Mn2CoGa (space group F-43m) (+2.4% biaxial strain in the (111) plane, other dimensions held) was studied in DFT (r2SCAN), where its computed bandgap energy equals 0.0 eV. In the lab, unstrained Mn2CoGa (F-43m) shows a band gap of 0 eV (metallic, no gap).
Within hybrid DFT (HSE06), barium zincate (space group Cmcm, no. 63) (+2% biaxial (010) strain at constant perpendicular cell length) is found to have a computed bandgap energy of 3.7 eV.